Computed values

DFT-r2SCAN gives CaZrGeO5 (space group P-1) an average volume per atom of 13 A^3/atom. In the lab, Sc3PbB (Pm-3m) shows a volume of 19.75 Å³/atom (diffraction). r²SCAN+rVV10 predicts that antiperovskite Sc3PbB has an average volume per atom of 20 A^3/atom. r²SCAN+D4 predicts that Bi7Ge8IrTe20 (space group P3m1) (no spin) has an average volume per atom of 31 A^3/atom. r²SCAN+rVV10 gives Ba2 F1 In1 O3 (space group P4/nmm) an average volume per atom of 17 A^3/atom. r²SCAN+rVV10 gives SrSi7N10 (space group Pc) an average volume per atom of 12 A^3/atom. r²SCAN+rVV10 gives In4 Se8 Sn1 (space group R3m) an average volume per atom of 27 A^3/atom. r²SCANh gives Al7 In1 La7 O24 Sb1 (space group P1) an average volume per atom of 11 A^3/atom. r²SCAN+rVV10 predicts that Bi1 In3 S6 (space group P2_1/m) has an average volume per atom of 22 A^3/atom. r²SCAN+rVV10 gives S1 Si1 (space group Pnma) (spin-unpolarized) an average volume per atom of 19 A^3/atom. In experiments on Li2 O4 Te1 (P4122), the volume is 10.82 Å³/atom (diffraction). DFT-r2SCAN predicts that Li2 O4 Te1 (space group P4_122) has an average volume per atom of 11 A^3/atom. DFT-r2SCAN gives Al1 Nb8 O32 Pr7 (space group C2) an average volume per atom of 13 A^3/atom. r²SCAN+rVV10 gives TaIn31Sn16S16 (space group P2) (no spin) an average volume per atom of 30 A^3/atom. DFT-r2SCAN gives Ba1 Ga2 S6 Si1 (space group P1) an average volume per atom of 23 A^3/atom. DFT-r2SCAN gives Ir2 Pb1 Tb2 (space group C2/c) an average volume per atom of 22 A^3/atom. DFT-r2SCAN predicts that Al1 Cd1 Ni1 O4 (space group C2/c) has an average volume per atom of 11 A^3/atom. r²SCAN+rVV10 predicts that MgZn4Se5 (space group I-4) has an average volume per atom of 23 A^3/atom.